crystal; space group; case; lab value; method; remark; result
monoclinic Ge4 Hf3 Pd4 Zr1; Pm; +1% biaxial strain in the (001) plane; -; r²SCAN; -; "longest distance from Hf to its first shell of neighbours 3.510 Å; strain normal to the (001) plane -0.741 %"
tetragonal ordered In₀.₂Sc₀.₈N; I4/m; -0.75% biaxial strain in the (001) plane; -; PET-OMat-S (machine-learned potential); -; volume 11.7 Å³/atom
Ni2AgCu3; P4/mmm; -; -; GGA-PBEsol; -; "elastic constant C33 182.3 GPa; elastic constant C44 100.2 GPa; Poisson's ratio (Hill average) 0.369; longitudinal speed of sound in a polycrystal 4.972 km/s; transverse speed of sound in a polycrystal 2.268 km/s; elastic Debye temperature 333.5 K"
cubic Cu1 Te8 Ti4; F4̄3m; -; -; HSE; -; volume 26.9 Å³/atom
tetragonal Cu1 Os1 Sc2; P4/mmm; -; -; HSE; -; "elastic constant C13 74.48 GPa; elastic constant C33 128.9 GPa; elastic constant C44 59.73 GPa; Poisson's ratio (Hill average) 0.282; longitudinal speed of sound in a polycrystal 4.712 km/s; transverse speed of sound in a polycrystal 2.596 km/s"
monoclinic Cd1 I2 O2 Sn2; C2/m; -; -; HSE; -; calculated band gap 2.33 eV
Co2B; Pnma; -; -; SevenNet-l3i5 (machine-learned potential); doubtful: it relaxed to a cell whose proportions differ from the given one's by over 8%; lowest optical phonon at the zone centre (negative if imaginary) 90.35 cm⁻¹
rhombohedral In2 N5 Sc2 Y1; R3m; +1% uniaxial strain along [0001]; -; GGA-PBEsol; -; electron effective mass 0.34 m_e
triclinic Ag1 Cu3 Hf2 S4 Se2; P1; -; -; LC-ωPBE; -; calculated band gap 6.28 eV
WGa12; Im-3; on the lattice of WAl12; -; optB88-vdW; -; calculated band gap 0.00 eV
RbMg4Sb3; P4/mmm; -0.5% uniaxial strain along [001]; -; SevenNet-0 (machine-learned potential); -; "energy relative to the unstrained cell 0.051 meV/atom; uniaxial stress, positive in tension -0.106 GPa"
orthorhombic Ge1 Sc4 Te3; Cmmm; Cmmm order; -; r²SCAN; -; volume 24.6 Å³/atom
monoclinic Hf3 N7 Ta4; C2/m; -; -; r²SCAN; -; volume 11.1 Å³/atom
tetragonal Ag1 Al3 Ba2 Mg4; P4̄m2; -; -; HSEsol; -; calculated band gap 0.00 eV
rhombohedral Fe4 Ga2 Ni1; R3̄m; +1.5% biaxial strain in the (0001) plane, other dimensions held; -; optB88-vdW; -; magnetic moment 1.19 μB/atom
BaMn2Ge2; I4/mmm; spins alternating (001) planes; -; GGA-PBEsol; -; magnetic moment 0.00 μB/atom
Sr2CoZnO2S2; P3m1; -; -; GGA-PBEsol; -; largest spin moment on one atom 2.302 μB
epsilon-NbN; P63/mmc; at 6 GPa; NbN (Fm-3m) at ambient pressure: volume = 10.57 Å³/atom (diffraction); PET-OMat-S (machine-learned potential); -; volume 10.9 Å³/atom
trigonal Ga2 Ge1 O6 Si1; P31m; -; -; GGA-PBEsol; -; electron effective mass 0.31 m_e
rhombohedral Sb8 Ti3 Y5; R3̄m; -; -; GGA-PBEsol; -; density of states within about 0.4 eV of the Fermi level 0.633 states/eV per atom
LiYbMn2P2; P-3m1; -; -; BEEF-vdW; "not the ground state; doubtful: differences from other cells or methods may come from unequal k-meshes, smearings or other settings"; formation energy -0.75 eV/atom
NaCoRhF6; P312; -; -; rSCAN; -; largest spin moment on one atom 2.684 μB
anatase TiO₂; -; +1.5% shear strain between [001] and [110]; -; HSE; -; "mean distance to the nearest neighbour 1.928 Å; shortest distance from Ti to its first shell of neighbours 1.928 Å; longest distance from Ti to its first shell of neighbours 1.980 Å"
orthorhombic Ge2 Ni3 Ru1 Si2; Amm2; -1% uniaxial strain along [010]; -; SG4; -; density of states within about 0.2 eV of the Fermi level 0.221 states/eV per atom